Ba2NiOsO6 (Fm-3m): calculated and measured properties

Lattice constant a: experiment: 8.03 Å (4 K, neutron powder diffraction); 8.043 Å (295 K, synchrotron X-ray powder diffraction) | calculated: GGA-PBEsol 7.976 Å; r²SCAN 8.035 Å